Simulation summary

[r²SCAN] AlFe5Mn2B2 (P4/mbm, #127): net magnetization = 0.30 Bohr magnetons per atom
[r²SCAN] SnZn4La5 (P4/mmm, #123): d ln μ/d ln V of the magnetic moment μ = 4.32, B = 49.7 GPa
[r2SCAN with spin–orbit coupling] VBO3 (P21/m, #11): magnetocrystalline anisotropy constant = 0.061 MJ/m³, magnetocrystalline anisotropy energy = 0.018 meV per magnetic atom, magnetization due to electron spin = 0.49 T [observed: VBO3 (R-3c): saturation moment per atom 0.362 μB (single crystal, static magnetisation)]
[r2SCAN+rVV10] AuFr4Br3 (Cmmm, #65): DOS effective mass md* of the conduction band = 1.1 m₀, effective conduction band density of states (300 K) = 2.7e+19 per cm³, energy offset of the second conduction band from the first = 0.53 eV, hole effective mass mh* = 3.0 m₀, hole DOS mass mdh = 3.8 m₀, valence band effective density of states Nv at 300 K = 1.9e+20 per cm³
[r2SCAN shifted to the HSE06 gap with spin–orbit coupling] Rb2PbSe2O8 (R-3m, #166): index of refraction at 589 nm for light polarized perpendicular to the c-axis = 1.83, index of refraction for c-polarized light (589 nm) = 1.84
[r²SCAN] Bi3NaO4Cl2 (Amm2, #38): effective mass of electrons = 0.57 m₀
[HSE06] AlSe2H (Pma2, #28): theoretical smallest direct gap = 3.83 eV, theoretical band-gap energy (incl. SOC) = 3.73 eV
[r²SCAN] La8Sn2Si (C2/m): PDOS(EF) of lanthanum 5d orbitals per eV per atom of La = 1.09, PDOS(EF) of lanthanum 4f orbitals per eV per atom of La = 0.12, PDOS(EF) of tin 5s orbitals per eV per atom of Sn = 0.023, PDOS(EF) of tin 5p orbitals per eV per atom of Sn = 0.18, PDOS(EF) of silicon 3p orbitals per eV per atom of Si = 0.21
[r²SCAN] CuOsZr3 (Cmcm, #63): ε1 at 633 nm = 0.09, Im(ε) at 633 nm = 24
[HSE06] Cu3OF5 (Pc, #7): theoretical energy gap = 2.09 eV
[r²SCAN] IrRuZrHf (F-43m, #216): CIELAB lightness L* = 73, redness (a*) = 0.00, b* = 1, C* value in CIELAB color space = 1
[r2SCAN+rVV10] SnCs2S2 (P21/c, #14): E_f = -1.11 eV atom⁻¹